Computed values

## rhombohedral Ga2O6ScY (R3)
DFT (PBEsol) results
enthalpy of formation: -2.70 eV per atom

## tetragonal plumbous fluoride (PbF2) (P41212)
r2SCAN meta-GGA results
enthalpy of formation: -2.53 eV per atom
experiment: PbF2 (phase not stated): formation enthalpy -663 kJ/mol (298 K)

## rhombohedral C5PbSi4 (R3m)
r²SCAN+rVV10 results
remark: doubtful: it includes the strain energy of another functional's geometry
enthalpy of formation: 0.17 eV per atom

## orthorhombic Al8Co4NiPt2Ti (Imm2)
vdW-DF-C09 results
enthalpy of formation: -0.62 eV per atom

## cubic boron nitride (BN) (F-43m)
PW91 results
remark: doubtful: it includes the strain energy of another functional's geometry
enthalpy of formation: -1.21 eV per atom
experiment: formation enthalpy -266.8 kJ/mol (cubic (c-BN), 298 K, fluorine combustion calorimetry)

## tetragonal Ga3Rb (I-4m2)
DFT (PBEsol) results
remark: doubtful: it includes the strain energy of another functional's geometry
enthalpy of formation: -0.20 eV per atom

## monoclinic Br2CuGaI2 (C2/m)
PET-OMAD-S (machine-learned potential) results
remark: doubtful: it includes the strain energy of another functional's geometry
enthalpy of formation: -0.52 eV per atom

## Li8H6O6BrCl (Pm)
r²SCAN+D3(BJ) results
remark: doubtful: it includes the strain energy of another functional's geometry
enthalpy of formation: -1.72 eV per atom

## rhombohedral NS3Tl3 (R3m)
DFT (PBE) results
enthalpy of formation: 0.09 eV per atom

## monoclinic AlBGaInSb4 (Cm)
DFT (PBE) results
enthalpy of formation: 0.14 eV per atom

## monoclinic F8GeSn3 (C2)
DFT (PBEsol) results
enthalpy of formation: -2.21 eV per atom

## monoclinic O9Pb3Ti2Zr (Pm)
MACE-MPA-0+D3(BJ) (machine-learned potential) results
enthalpy of formation: -2.55 eV per atom

## monoclinic MgN6Si3Zn2 (Cm)
PET-OMAD-S+D3(BJ) (machine-learned potential) results
enthalpy of formation: -0.82 eV per atom

## Cd3Pr (Fm-3m)
DFT (PBE) results
remark: not the ground state
enthalpy of formation: -0.31 eV per atom
experiment: formation enthalpy -155.2 kJ/mol (298 K, solution calorimetry in liquid Sn)

## orthorhombic S4TiZr (P21212)
WC results
enthalpy of formation: -1.46 eV per atom

## orthorhombic MoP3TaW (Amm2)
r2SCAN meta-GGA results
enthalpy of formation: -0.70 eV per atom